First-principles data

We ran PBEsol+D3(BJ) on PS2 (space group C2/m, no. 12) and found that its computed energy band gap is 0.17 eV.
When AuAl (space group P6/mmm, no. 191) is calculated with SCAN, the computed energy band gap is 0.00 eV. In experiments on AuAl (monoclinic B31, P21/m), the band gap is 0 eV (metallic, no gap).
When monoclinic ZrMo2O8 (space group C2/c, no. 15) (-1% uniaxial strain along [100]) is calculated with GW (G0W0@r2SCAN), the computed energy band gap is 4.60 eV.
When CaAuSb (space group P63mc, no. 186) is calculated with GAM, the computed energy band gap is 0.00 eV.
When Cu2GeS3 (space group Imm2, no. 44) (+1.2% uniaxial strain along [001]) is calculated with GGA-PBEsol, the computed energy band gap is 0.00 eV. In experiments on unstrained Cu2GeS3 (Cc), the band gap is 1.65 eV (powder, 295 K, quantum-efficiency edge).
We ran AM05 on LiSr2AgO4 (space group P4/mmm, no. 123) (+1.5% uniaxial strain along [001]) and found that its computed energy band gap is 0.53 eV.
When Cs2SrSnTe4 (space group I-42m) (on the lattice of Rb2SrSnTe4) is calculated with HSE06 hybrid DFT, the computed energy band gap is 1.94 eV.
We ran HSE06 hybrid DFT on powellite (CaMoO4) and found that its computed energy band gap is 5.07 eV. Experiment gives it a band gap of 4.5 eV (tetragonal scheelite, single crystal, optical absorption).
When Cu2SnCl6 (space group R3, no. 146) is calculated with HSE06+D3(BJ), the computed energy band gap is 2.41 eV.
When LaPt (space group Cmcm) is calculated with OFR2, the computed energy band gap is 0.00 eV. Measurements on LaPt (Cmcm) find a band gap of 0 eV (a metal, no gap).
We ran r2SCAN meta-GGA on Ga6AsSb5 (space group Pmm2) and found that its computed energy band gap is 0.28 eV.
We ran GGA-PBEsol on MgHgS2 (space group Pmn21, no. 31) and found that its computed energy band gap is 0.90 eV.